r2SCAN meta-GGA predicts that CsCoS2 (Immm) (-3.6% uniaxial strain along [001]) has a lowest optical phonon frequency at Γ (imaginary shown as negative) of 19.41 cm⁻¹.
GGA-PBEsol gives monoclinic Co₂SbAsS₂ (P2₁) (+1% strain applied along the [001] axis) a lowest optical phonon frequency at Γ (imaginary shown as negative) of 122.8 cm⁻¹.
r2SCAN meta-GGA gives monoclinic CdMg₃ZnS₂Te₃ (Cm) (biaxially strained by -2.4% in the (001) plane, cell otherwise fixed) a lowest optical phonon frequency at Γ (imaginary shown as negative) of 40.75 cm⁻¹, a relative permittivity ε_r (electronic contribution, averaged over directions) of 5.447 and a mean long-wavelength refractive index of 2.334.
r2SCAN meta-GGA gives monoclinic K₂InI₅ (C2) a lowest optical phonon frequency at Γ (imaginary shown as negative) of 18.81 cm⁻¹.
GGA-PBEsol gives NbRu2Pt (P4/mmm) a lowest optical phonon frequency at Γ (imaginary shown as negative) of 133.1 cm⁻¹, an ab-plane electron-phonon resistivity at 300 K of 11.44 μΩ cm, a phonon-induced electrical resistivity in the c direction at 300 K of 13.37 μΩ cm, a dimensionless electron–phonon coupling λ_el-ph of 0.441 and an electronic MFP λ_e (T = 300 K) of 8.681 nm.
r2SCAN meta-GGA gives hexagonal dihafnium sulfide (P6₃/mmc) (+2.4% strain applied along the [112̄0] axis) a lowest optical phonon frequency at Γ (imaginary shown as negative) of 78.32 cm⁻¹.
r2SCAN meta-GGA gives trigonal Mg₃CdZn₄Se₈ (P3m1) a lowest optical phonon frequency at Γ (imaginary shown as negative) of 22.40 cm⁻¹, a directionally averaged lattice thermal conductivity κ_L at 300 K of 6.821 W/mK, a κ_L (⊥ c, 300 K) of 8.269 W/mK, a κ_L along the c axis at 300 K of 3.924 W/mK and an average lattice thermal conductivity of the isotopically pure crystal at 300 K of 7.151 W/mK.
GGA-PBEsol gives monoclinic HfZrV₁₀ (C2/m) (biaxially strained by +1.6% in the (001) plane, cell otherwise fixed) a lowest optical phonon frequency at Γ (imaginary shown as negative) of -102.4 cm⁻¹.
HSE06 hybrid DFT gives monoclinic carborundum (C2/m) a lowest optical phonon frequency at Γ (imaginary shown as negative) of 229.7 cm⁻¹.
PET-MAD-S 1.6 (machine-learned potential) gives Li2MgCdBiSb (Pmm2) a lowest optical phonon frequency at Γ (imaginary shown as negative) of 53.89 cm⁻¹.
PET-OMat-S (machine-learned potential) gives yttrium hypocarbide electride (R3̄m) (+3% shear, axes [112̄0] and [11̄00]) a lowest optical phonon frequency at Γ (imaginary shown as negative) of 128.9 cm⁻¹.
GGA-PBEsol predicts that Ni2GeO4 (Fd-3m) (at 16 GPa) has a lowest optical phonon frequency at Γ (imaginary shown as negative) of 169.0 cm⁻¹.
GGA-PBEsol predicts that Co2RhNi3Cd6 (Immm) (on the lattice of Co2RhNi3Zn6) has a lowest optical phonon frequency at Γ (imaginary shown as negative) of 63.61 cm⁻¹.
GGA-PBEsol gives trigonal WRhAl (P3₁12) a lowest optical phonon frequency at Γ (imaginary shown as negative) of 88.19 cm⁻¹.
GGA-PBEsol gives GaAl2N3 (I4/mmm) a lowest optical phonon frequency at Γ (imaginary shown as negative) of 202.0 cm⁻¹, a directionally averaged lattice thermal conductivity κ_L at 300 K of 26.64 W/mK, a κ_L (⊥ c, 300 K) of 29.94 W/mK and an average lattice thermal conductivity of the isotopically pure crystal at 300 K of 26.81 W/mK.
r2SCAN meta-GGA predicts that rhombohedral LiFeF₆ (R3̄) (+5.4% shear, axes [0001] and [112̄0]) has a lowest optical phonon frequency at Γ (imaginary shown as negative) of 106.9 cm⁻¹.
HISS gives tetragonal TiNbSn₂As₂ (P4mm) a lowest optical phonon frequency at Γ (imaginary shown as negative) of 48.67 cm⁻¹.
Measurements on unstrained GeO2 (P42/mnm) find an electronic permittivity of 4.4 (along c). Measurements on unstrained GeO2 (crystalline, 4-coordinated Ge, P3121) find a refractive index of 1.708 (at 589 nm, mean over crystal directions if anisotropic). Measurements on unstrained GeO2 (hexagonal, P3121) find a size of the birefringence of 0.04. GGA-PBEsol gives α-quartz germanium(IV) oxide (under biaxial strain of +3% in the (0001) plane) a lowest optical phonon frequency at Γ (imaginary shown as negative) of 103.8 cm⁻¹, a relative permittivity ε_r (electronic contribution, averaged over directions) of 3.123, a mean long-wavelength refractive index of 1.767 and an optical anisotropy Δn (n_e − n_o) of 0.015.
r2SCAN meta-GGA gives SrCuSn (P63/mmc) (on the lattice of SrCuGe) a lowest optical phonon frequency at Γ (imaginary shown as negative) of 26.04 cm⁻¹.
HSE06 hybrid DFT gives orthorhombic CuSb₂ (Pnnm) a lowest optical phonon frequency at Γ (imaginary shown as negative) of 53.07 cm⁻¹.
MACE-MPA-0 (machine-learned potential) gives tetragonal Ba₂Sr₂InGa₃Al₄ (I4mm) (+1.5% shear, axes [110] and [001]) a lowest optical phonon frequency at Γ (imaginary shown as negative) of 57.80 cm⁻¹.
HISS gives Pt7Zn (Fm-3m) a lowest optical phonon frequency at Γ (imaginary shown as negative) of 86.97 cm⁻¹.
PET-MAD-S 1.6 (machine-learned potential) gives trigonal In₄NAs₂Sb (P3m1) a lowest optical phonon frequency at Γ (imaginary shown as negative) of 31.46 cm⁻¹.
HSE06 hybrid DFT predicts that hexagonal NaAlSbH (P6₃mc) (same cell size and shape as NaAlAsH) has a lowest optical phonon frequency at Γ (imaginary shown as negative) of 57.95 cm⁻¹.